Q: What does r²SCAN give for the MgGeF$_{6}$ (01$\bar{1}$2) surface (R$\bar{3}$, no. 148) (F-terminated, with 2 F beneath)?
A: The E$_{surf}$ is 0.47 J/m2.

Q: What does HSE06 give for the TaNS (0001) surface (R$\bar{3}$m, no. 166) (S-terminated, with Ta beneath, from the bulk band edges)?
A: The electron affinity χ is 5.41 eV.

Q: What does r²SCAN give for the (100) surface of LiNb13O33 (C2/m) (ending in half a plane of O over Nb, O, half a plane of O, NbO, O, half a plane of O and NbO2)?
A: The vertical relaxation of surface oxygen (negative towards the centre of the slab) is 0.16 Å.

Task: estimate the r2SCAN+rVV10 result for the ordered InSb$_{0.25}$As$_{0.75}$ (1 0 0) surface (P$\bar{4}$3m, no. 215) (terminated by half a layer of SbAs, with 2 In beneath).
Answer: E$_{surf}$ 0.78 J/m2

Task: estimate the r²SCAN result for the nitrogen–vacancy pair moving on the oxygen sublattice in zircon-type HfSiO$_{4}$ (singly positive) (remark: In r2SCAN a form with the empty site further from the guest, or the host further rearranged, lies up to 0.4 eV below the lowest compact form; this method missed its lab check).
Answer: activation energy for migration along [1 0 0] 2.16 eV

Task: estimate the HSE06 result for a Tb_Ca center in BaCaC₂O₆ (P2₁/m) (remark: 4f levels left out).
Answer: transition level ε(+/-) measured from the VBM 5.09 eV, transition level ε(+/-) measured down from the CBM 1.63 eV, transition level ε(-/2-) measured from the VBM 5.89 eV, transition level ε(-/2-) measured down from the CBM 0.83 eV, transition level ε(2-/3-) measured from the VBM 6.15 eV and transition level ε(2-/3-) measured down from the CBM 0.58 eV

Task: estimate the r²SCAN result for InAgP$_{2}$O$_{7}$ (P2$_{1}$/c, no. 14).
Answer: cell volume per atom 12.9 Å3/atom
As measured, it has a volume of 12.82 Å³/atom (296 K, diffraction).

Q: What does r²SCAN give for the (11-20) surface of ZnAlPSe (R3m) (ending in ZnAlPSe over ZnAlPSe, from the bulk band edges)?
A: The ionization energy is 5.95 eV.

Task: estimate the r2SCAN+rVV10 with HSE06 band edges result for AlCd$_{2}$AgTe$_{4}$ (I$\bar{4}$2m, no. 121).
Answer: p-type limit of E$_{F}$ − E$_{V}$ 0.38 eV and n-type Fermi-level limit below the conduction band edge 0.69 eV

Q: What does r2SCAN with HSE06 band edges give for Zr on Y's site in Y2(CN2)3 (C2/m) (remark: further charges may be stable)?
A: The E$_{ZPL}$ (hole capture, initial charge 0) is 2.59 eV, the reorganization energy for hole capture by the q = 0 defect is 0.37 eV, the mean phonon energy E$_{ph}$ for capture of a hole by the 0 charge state is 106 meV, the lower-bound estimate of the Huang–Rhys parameter S for hole trapping in charge state 0 is 3.5, the classical barrier ΔE$_{b}$ for non-radiative hole capture in the 0 charge state is 3.29 eV and the free-to-bound emission peak (radiative hole capture, initial q = 0) is 2.22 eV.

Q: What does r²SCAN give for a self-trapped hole polaron in SrB$_{2}$S$_{4}$ (P2$_{1}$/c, no. 14)?
A: The energy gain upon self-trapping is 0.11 eV, the level position above the VBM is 0.48 eV and the distortion energy E$_{dist}$ is 0.37 eV.

Q: What does r²SCAN give for the monoclinic La$_{2}$SiO$_{5}$ (1 0 $\bar{1}$) surface (O-terminated, with 2 O and La beneath)?
A: The energy of occupied surface states above the valence band maximum is 0.20 eV and the tensile surface stress τ averaged over in-plane directions is 0.5 N/m.

Task: estimate the HSE06 result for FeCa$_{2}$O$_{3}$Br (P4/nmm, no. 129).
Answer: computed E$_{g}$ (1L) 3.88 eV

Task: estimate the r2SCAN with HSE06 band edges result for a substitutional iron impurity at the scandium site (FeSc) in Sc$_{2}$Se$_{2}$S (C2/m, no. 12) (4g (0, 0.34, 0)).
Answer: number of unpaired electrons in the +1 charge state 4, number of unpaired electrons in the 0 charge state 5 and number of unpaired electrons in the -1 charge state 4

Q: What does r2SCAN with HSE06 band edges give for a substitutional tin impurity at the bismuth site (SnBi) in BiBO$_{3}$ (P2$_{1}$/c, no. 14)?
A: The emission linewidth at 300 K for electron capture by the 0 charge state is 0.72 eV.

Task: estimate the HSE06 result for the (100) surface of LaY3Se6 (P21/m) (ending in Se over Y, Se and Se, from the bulk band edges).
Answer: electron affinity χ 3.95 eV